Calculated properties

When unstrained Ta2O5 (phase not stated) is measured, the band gap is 3.9 eV. Calculations on Ta2O5 (tantalum pentoxide) (space group C2/m, No. 12) (+1% biaxial strain in the (100) plane) with optB86b-vdW yield a calculated band-gap energy of 3.15 eV. Calculations on Sn2HfTiO6 (space group I4mm) with DFT-PBEsol yield a lowest Γ-point phonon frequency excluding acoustic modes (imaginary reported as negative) of -72.60 1/cm. Calculations on Ti4ZnPbC2 (space group P-6m2) with DFT-PBE yield a formation energy per atom of -0.59 eV per atom. With DFT (r2SCAN), we obtain for zincblende ruthenium nitride a near-Fermi-level density of states (DOS, window half-width ≈ 0.2 eV) of 0.546 states/eV per atom and a mean Fermi speed of 4.948 10⁵ m/s. Calculations on YScTa2Ga4As4 (space group C222, No. 21) (+1% uniaxial strain along [100]) with DFT-PBEsol yield a lattice constant a of 8.921 Å, a length of lattice vector b of 9.051 Å, a c-axis lattice parameter of 5.143 Å, a D_calc of 8.592 g/cm3, a mean NN distance of 2.685 Å and a shortest bond length from Y to its first coordination sphere of 2.765 Å. Calculations on Cu3CSe (space group Pmmm, No. 47) (+1% uniaxial strain along [100]) with DFT-PBE yield a lattice constant a of 2.818 Å, a length of lattice vector b of 3.833 Å, a c-axis lattice parameter of 6.482 Å, a D_calc of 6.679 g/cm3, a mean NN distance of 2.096 Å and a shortest bond length from Cu to its first coordination sphere of 1.916 Å. With DFT-PBEsol, we obtain for ordered Mg0.75Zn0.25O (space group Pmm2, No. 25) (-1.5% biaxial strain in the (010) plane) a strain energy Es of 4.464 meV per atom and an average in-plane normal stress (+ tensile, − compressive) of -4.231 GPa. With MACE-MPA-0 (machine-learned potential), we obtain for ordered Ge0.5SiSn0.5C (space group Imm2, No. 44) (+1% uniaxial strain along [010]) a strain energy Es of 0.526 meV per atom and a uniaxial stress (tension positive) of 1.100 GPa. With PBE+D3(BJ), we obtain for ordered GaTe0.5Se0.5 (space group P-6m2, No. 187) (at 2 GPa) a lattice constant a of 3.887 Å, a c-axis lattice parameter of 15.59 Å, a D_calc of 5.632 g/cm3, a mean NN distance of 2.489 Å, a shortest bond length from Ga to its first coordination sphere of 2.405 Å and a distance from Ga to its farthest first-shell neighbor of 2.620 Å. Calculations on ordered Sn0.5Ge0.5Hf0.5Zr0.5O3 (space group R3m, No. 160) with DFT-PBE yield a formation energy per atom of -2.48 eV per atom. With DFT-PBE, we obtain for ordered Zr0.25Ti0.75O2 (space group Cm, No. 8) (at 5 GPa) a volume per atom of 12.5 A^3/atom. Calculations on LiZrNbCu (space group Pmm2, No. 25) with DFT-PBE yield a calculated band-gap energy of 0.00 eV. With PBE+D3(BJ), we obtain for ordered RuBr1.5I1.5 (space group Amm2, No. 38) (+0.8% biaxial strain in the (100) plane) a near-Fermi-level density of states (DOS, window half-width ≈ 0.2 eV) of 0.768 states/eV per atom, a strain energy Es of 0.180 meV per atom and an average in-plane normal stress (+ tensile, − compressive) of 0.263 GPa. Calculations on In3GaSe3S (space group P3m1) (-4.5% biaxial strain in the (0001) plane) with PET-OMat-S+D3(BJ) (machine-learned potential) (remark: without LO-TO splitting) yield a maximum zone-center phonon frequency (no LO-TO splitting) of 302 1/cm. With PBE+D3, we obtain for La3PbN (space group Pm-3m) (at 1 GPa) a volume per atom of 25.9 A^3/atom. With GFN1-xTB (tight binding), we obtain for Ge3C (space group P-6m2, No. 187) a volume per atom of 18.9 A^3/atom. With PET-MAD-S 1.6 (machine-learned potential), we obtain for Hf4S7Se (space group R3m) a formation energy per atom of -1.79 eV per atom. When Na3Sb (hexagonal, P63/mmc) is measured, the density is 2.67 g/cm³ (calculated density). With DFT-PBEsol, we obtain for cubic sodium antimonide a lattice constant a of 7.459 Å, a D_calc of 3.053 g/cm3 and a mean NN distance of 3.230 Å. With GFN1-xTB (tight binding), we obtain for ordered Si0.5Ge0.5 (space group Imm2, No. 44) (-0.5% biaxial strain in the (001) plane) a volume per atom of 24.2 A^3/atom. Calculations on VCuO4 (space group Imma, No. 74) with DFT (LDA) (remark: doubtful: the gap is so narrow that the bands may be crossed or inverted) yield a calculated band-gap energy of 0.08 eV. As measured, HfN (Fm-3m) has a volume of 11.53 Å³/atom (diffraction). With DFT-PBE, we obtain for B1 hafnium nitride a volume per atom of 11.7 A^3/atom. Calculations on rutile tin dioxide (space group P4_2/mnm, No. 136) (+2.4% biaxial strain in the (001) plane) with DFT-PBEsol yield a strain energy Es of 11.24 meV per atom and an average in-plane normal stress (+ tensile, − compressive) of 6.271 GPa. Calculations on ordered WHfSe0.5Te3.5 (space group P3m1, No. 156) with DFT (r2SCAN) yield a near-Fermi-level density of states (DOS, window half-width ≈ 0.4 eV) of 0.281 states/eV per atom. With GFN1-xTB (tight binding), we obtain for Ge5Si (space group Imm2, No. 44) (+0.75% biaxial strain in the (001) plane) a lowest Γ-point phonon frequency excluding acoustic modes (imaginary reported as negative) of 66.90 1/cm.